Calculated properties

Within rVV10, lead tetrafluoride (PbF4) (C2/c) is found to have a V/N of 13 Å³ per atom. In the lab, PbF4 (I4/mmm) shows a volume of 14.48 Å³/atom (diffraction).
Within PBEsol, Sc4Se (Cmce) is found to have a N(E) within ~0.2 eV of E_F of 1.433 states/eV per atom.
Within mBEEF, CoCu2 (P-3m1) (+3% (0001) biaxial strain) is found to have a calculated band-gap energy of 0.0 eV.
Ti8Al4CN3 (P-3m1) (-1% uniaxial strain along [1-100]) was studied in r2SCAN, where its cell parameter a equals 2.978 Å, its length of lattice vector c equals 27.34 Å, its ρ equals 4.283 g cm⁻³, its mean nearest-neighbour (NN) spacing equals 2.263 Å, its shortest Al–neighbor distance in the first coordination shell equals 2.821 Å and its distance from Al to its farthest first-shell neighbor equals 3.004 Å.